Simulation summary

Compound	Space group	Case	Method	Remark	Result	measured
N2TiW	No. 187	-1% biaxial strain in the (0001) plane	PBEsol	doubtful: the average over energy may be far from the value at the Fermi level itself, and can even change the other way	density of states within about 0.2 eV of the Fermi energy 0.438 states/eV per atom	-
L12 FePd3	-	-	PBE	-	density of states within about 0.2 eV of the Fermi energy 0.833 states/eV per atom; near-E_F spin polarization -48.27 %; largest on-site spin moment 3.262 Bohr magnetons; arithmetic mean of the Voigt and Reuss shear moduli 60.12 GPa; E_VRH 160.7 GPa; elastic constant C11 211.7 GPa	ordered moment 3 μB (for Fe, atomically ordered, neutron diffraction), C11 206 GPa (L12 ordered (Cu3Au type), 80 K)
As2Pd2Sr	No. 139	-	PBE	-	density of states within about 0.2 eV of the Fermi energy 0.411 states/eV per atom	-
AgAu4Al	P-6m2	-	PBE	-	density of states within about 0.2 eV of the Fermi energy 0.292 states/eV per atom	-
InKO6Sn2	No. 123	at 5 GPa	PBEsol	-	density of states within about 0.2 eV of the Fermi energy 0.026 states/eV per atom	-
Cu5NiTi4	No. 123	-	PBEsol	-	density of states within about 0.2 eV of the Fermi energy 0.994 states/eV per atom; near-E_F spin polarization 7.60 %	-
Cu3Ni	No. 166	+0.5% biaxial strain in the (0001) plane	PBE	-	density of states within about 0.2 eV of the Fermi energy 0.539 states/eV per atom; mean carrier speed at the Fermi energy 5.265 10⁵ m/s; ΔE vs. the undeformed cell 0.263 meV per atom	-
manganese monosulfide (MnS)	No. 194	-	LDA	doubtful	density of states within about 0.2 eV of the Fermi energy 0.300 states/eV per atom	-
ordered Ga0.5Al0.5BAs2	No. 25	-	LDA	doubtful	density of states within about 0.2 eV of the Fermi energy 0.368 states/eV per atom	-
ScVCd	I4mm	-	LDA	-	density of states within about 0.2 eV of the Fermi energy 0.770 states/eV per atom; mean carrier speed at the Fermi energy 2.573 10⁵ m/s	-
chromium(III) vanadate (CrVO4)	No. 65	started as Cmmm	LDA	-	density of states within about 0.2 eV of the Fermi energy 0.382 states/eV per atom; near-E_F spin polarization 92.23 %; largest on-site spin moment 2.128 Bohr magnetons	CrVO4 (Cmcm): ordered moment 2.1 μB (powder, for Cr, 4.2 K, low-resolution neutron diffraction)
TaWMoP3	Amm2	-	optB88-vdW	-	density of states within about 0.2 eV of the Fermi energy 0.456 states/eV per atom	-
TaMoSTe3	P3m1	-3.6% uniaxial strain along [1-100]	LDA	-	density of states within about 0.2 eV of the Fermi energy 0.607 states/eV per atom	-
Cl2P2ScTa	No. 187	-	LDA	-	density of states within about 0.2 eV of the Fermi energy 0.582 states/eV per atom	-
Li5Sb	No. 155	-	r2SCAN	-	density of states within about 0.2 eV of the Fermi energy 0.361 states/eV per atom	-
cubic CaRuO3	Pm-3m	on the lattice of SrRuO3	r2SCAN	-	density of states within about 0.2 eV of the Fermi energy 0.225 states/eV per atom; near-E_F spin polarization -65.46 %; largest on-site spin moment 1.532 Bohr magnetons	-
CGe2Si2Sn	No. 8	+1.2% biaxial strain in the (001) plane	r2SCAN	doubtful	density of states within about 0.2 eV of the Fermi energy 0.108 states/eV per atom	-
zinc germanium diarsenide (ZnGeAs2)	No. 160	-	PBEsol	-	density of states within about 0.2 eV of the Fermi energy 0.160 states/eV per atom; mean carrier speed at the Fermi energy 4.880 10⁵ m/s; total energy with respect to the I-42d structure 59.02 meV per atom	-
Ni3Sn2Bi2	Cm	-	PBE	-	density of states within about 0.2 eV of the Fermi energy 0.516 states/eV per atom	-
NbRu	No. 123	+1% uniaxial strain along [110]	PBE	-	density of states within about 0.2 eV of the Fermi energy 1.166 states/eV per atom; mean carrier speed at the Fermi energy 4.616 10⁵ m/s; ΔE vs. the undeformed cell 0.742 meV per atom; uniaxial normal stress (compression negative) 1.552 GPa	-
beryllium (Be)	No. 194	+1.6% biaxial strain in the (0001) plane	WC	-	density of states within about 0.2 eV of the Fermi energy 0.064 states/eV per atom	-
HfMoS2Te2	P3m1	+1.6% biaxial strain in the (0001) plane, other dimensions held	PBEsol	-	density of states within about 0.2 eV of the Fermi energy 0.378 states/eV per atom	-
CGe3	No. 156	-	r2SCAN+D3(BJ)	-	density of states within about 0.2 eV of the Fermi energy 0.076 states/eV per atom	-
As2AuCu3	No. 115	-	RPBE	-	density of states within about 0.2 eV of the Fermi energy 0.343 states/eV per atom	-